{"formula": "EuPdTeO6", "sg": "#149", "xc": "DFT (r2SCAN)", "mean atomic volume [Å³ per atom]": 14}
{"formula": "beryllium platinum bromide (Be2PtBr8)", "sg": "#12", "xc": "r2SCAN+rVV10", "mean atomic volume [Å³ per atom]": 27}
{"formula": "Rb5NbO4F2", "sg": "#38", "xc": "DFT (r2SCAN)", "mean atomic volume [Å³ per atom]": 23}
{"formula": "FrZn3F9", "sg": "P6/mmm", "xc": "DFT (r2SCAN)", "mean atomic volume [Å³ per atom]": 14}
{"formula": "C5H5CuIN3O", "sg": "#15", "measured": "volume 12.52 Å³/atom (100 K, diffraction)", "xc": "r2SCAN+rVV10", "mean atomic volume [Å³ per atom]": 12}
{"formula": "YSc3Zn2 intermetallic", "sg": "#26", "xc": "DFT (r2SCAN)", "mean atomic volume [Å³ per atom]": 22}
{"formula": "potassium rhodium fluoride (K2RhF8)", "sg": "#12", "xc": "DFT (r2SCAN)", "mean atomic volume [Å³ per atom]": 18}
{"formula": "rubidium neptunium selenide (Rb4NpSe5)", "sg": "#79", "xc": "r2SCAN+rVV10", "mean atomic volume [Å³ per atom]": 36}
{"formula": "ordered Mg0.5Hg0.5Se", "sg": "#11", "xc": "r2SCAN+rVV10", "mean atomic volume [Å³ per atom]": 24}
{"formula": "C22H8F8", "sg": "P-1", "measured": "volume 10.79 Å³/atom (120 K, diffraction)", "xc": "r2SCAN+rVV10", "mean atomic volume [Å³ per atom]": 10}
{"formula": "thallium strontium yttrium chloride (TlSr2YCl8)", "sg": "#10", "xc": "r2SCAN+rVV10", "mean atomic volume [Å³ per atom]": 32}
{"formula": "Pt3Ag7 intermetallic", "sg": "#38", "xc": "DFT (r2SCAN)", "mean atomic volume [Å³ per atom]": 17}
{"formula": "Y5Sc4 intermetallic", "sg": "#139", "xc": "DFT (r2SCAN)", "mean atomic volume [Å³ per atom]": 30}
{"formula": "BaGa4Al3 intermetallic", "sg": "#123", "xc": "DFT (r2SCAN)", "mean atomic volume [Å³ per atom]": 22}
{"formula": "PtGa3 intermetallic", "sg": "#63", "xc": "DFT (r2SCAN)", "mean atomic volume [Å³ per atom]": 17}
{"formula": "V8Al7 intermetallic", "sg": "#136", "xc": "DFT (r2SCAN)", "mean atomic volume [Å³ per atom]": 14}
{"formula": "YCo2B2C", "sg": "#139", "xc": "DFT (r2SCAN)", "mean atomic volume [Å³ per atom]": 11}
{"formula": "Ca3Pd4Bi2 intermetallic", "sg": "#12", "xc": "DFT (r2SCAN)", "mean atomic volume [Å³ per atom]": 24}
{"formula": "GdPoI", "sg": "Pmmn", "xc": "r2SCAN+rVV10", "mean atomic volume [Å³ per atom]": 40}
{"formula": "CeZn2 intermetallic", "sg": "#74", "measured": "volume 21.93 Å³/atom (diffraction)", "xc": "DFT (r2SCAN)", "mean atomic volume [Å³ per atom]": 21}
{"formula": "hafnium iron phosphide (HfFe6P4)", "sg": "#187", "xc": "DFT (r2SCAN)", "mean atomic volume [Å³ per atom]": 12}
{"formula": "sodium lithium cadmium chloride (Na3Li3CdCl8)", "sg": "#166", "xc": "DFT (r2SCAN)", "mean atomic volume [Å³ per atom]": 21}
{"formula": "RbPtUS3", "sg": "Cmcm", "xc": "DFT (r2SCAN)", "mean atomic volume [Å³ per atom]": 25}
{"formula": "C30H44N2O4", "sg": "#2", "xc": "r2SCAN+rVV10", "mean atomic volume [Å³ per atom]": 8}
{"formula": "Sr6Au5Bi", "sg": "Cmmm", "xc": "DFT (r2SCAN)", "mean atomic volume [Å³ per atom]": 29}
{"formula": "Nb2Ni9Zn", "sg": "P4/mmm", "xc": "DFT (r2SCAN)", "mean atomic volume [Å³ per atom]": 12}
{"formula": "CaHAsO4", "sg": "#13", "xc": "DFT (r2SCAN)", "mean atomic volume [Å³ per atom]": 12}
{"formula": "K2B2Se3O10", "sg": "#62", "xc": "DFT (r2SCAN)", "mean atomic volume [Å³ per atom]": 16}
{"formula": "cerium yttrium chloride (CeYCl3)", "sg": "#12", "xc": "r2SCAN+U", "mean atomic volume [Å³ per atom]": 28}
{"formula": "Mn3SnC", "sg": "Pm-3m", "xc": "DFT (r2SCAN)", "mean atomic volume [Å³ per atom]": 14}
{"formula": "K2WBr2Cl4", "sg": "#87", "xc": "r2SCAN+U+rVV10", "mean atomic volume [Å³ per atom]": 28}
{"formula": "Y3MgIr3Zn2", "sg": "Amm2", "xc": "DFT (r2SCAN)", "mean atomic volume [Å³ per atom]": 19}